First-principles data

| Formula | Space group | Case | measured | Functional | Remark | Result |
|---|---|---|---|---|---|---|
| SiGeO₄ | Cmmm, orthorhombic | - | - | rigid-ion Morse (force field) | - | polycrystalline shear modulus in the Voigt-Reuss-Hill approximation 150.4 GPa; VRH-averaged elastic modulus E 385.6 GPa; Voigt-Reuss-Hill Poisson ratio ν_VRH 0.282; isotropic aggregate VP 9.816 km s⁻¹; vt (polycrystal) 5.409 km s⁻¹; elastic Debye temperature θD 867.1 K |
| PdO2F5 | P1 | at 0.5 GPa | - | rev-vdW-DF2 | - | mean density of states in a window of roughly ±0.2 eV centred on EF 0.708 states/eV per atom |
| β-manganese monoboride | - | under uniaxial strain of -1.5% in the [010] direction | unstrained MnB (Pnma): band gap 0 eV (a metal, no gap) | optPBE-vdW | - | calculated electronic band gap 0.00 eV |
| YIr2Si2 | P4/nmm | - | volume 16.12 Å³/atom (293 K, diffraction) | PET-OMat-S (machine-learned potential) | - | volume 16.8 Å³ per atom |
| C₁₀H₆B₂F₄N₄ | C2/m, monoclinic | under an applied pressure of 2 GPa | - | r2SCAN+D3(BJ) | without LO-TO splitting | highest optical phonon frequency at Γ 3491 cm^-1 |
| SrNiPdSn | P-6m2 | - | - | SevenNet-0 (machine-learned potential) | without LO-TO splitting | highest optical phonon frequency at Γ 189 cm^-1 |
| Pb₂Cd₂SeTe₃ | Amm2, orthorhombic | - | - | HSE | - | calculated electronic band gap 0.93 eV |
| Pd₂USi₂ | I4/mmm, tetragonal | - | - | GGA-PBEsol | - | optical reflectance for 589 nm light 52.97 %; refractive index at 589 nm 2.430; k (589 nm) 2.984; refractive index at 193 nm 1.996; k (193 nm) 2.203 |
| Mo₂Re₂TaTi | Imm2, orthorhombic | - | - | r²SCAN | - | d_max from Mo to its first coordination shell 2.598 Å |
| Co₂CeBaO₆ | P4/mmm, tetragonal | - | - | optB86b-vdW+SOC | - | calculated electronic band gap 0.00 eV |
| PbGeS₂O₈ | R-3m, rhombohedral | - | - | HSE | - | calculated lowest direct bandgap 4.472 eV |
| Ca4BiSe2Cl | I4/mmm | - | - | GGA-PBEsol | doubtful | electron band mass 0.40 m_0 |